Calculated properties

We ran HSE on monoclinic LaY₂Rh₃C₆ (C2, No. 5) and found that its average DOS within approximately ±0.4 eV of the Fermi level is 0.106 states/eV per atom and its ΔH_mix relative to YRhC₂ (Amm2) and LaRhC₂ (Amm2) is 15.63 meV atom⁻¹.
When triclinic ordered Si₀.₂₅Ge₀.₇₅S₂ (P1, No. 1) is calculated with r2SCAN+D3(BJ), the electron band mass is 0.86 m₀.
When SnPb3F4Br4 (Cm) (+1.6% uniaxial strain along [010]) is calculated with evGW0@r2SCAN, the calculated band gap is 3.88 eV.
When tetragonal Sr₂Ca₂Bi₂S (I4/mmm, No. 139) (-4.5% axial strain along [001] at fixed cross-section) is calculated with r²SCAN (remark: without LO-TO splitting), the highest-frequency Γ mode without LO–TO splitting is 392 1/cm.
When Hg3MgSeTe3 (Pmm2) is calculated with GGA-PBEsol, the lowest zone-centre optic mode frequency (negative when imaginary) is 19.61 1/cm.
We ran GGA-PBEsol on tetragonal AgBiOSe (P4/nmm, No. 129) and found that its Debye temperature (elastic) is 252.3 K.
We ran r2SCAN-L on gamma-FeSi₂ ((111) plane strained biaxially by -1%) and found that its volume per atom is 12.7 Å³/atom. As measured, unstrained FeSi2 (P4/mmm) has a volume of 12.47 Å³/atom (diffraction).
We ran HISS on monoclinic MgMn₃STe₃ (C2, No. 5) (remark: doubtful) and found that its calculated band gap is 2.75 eV.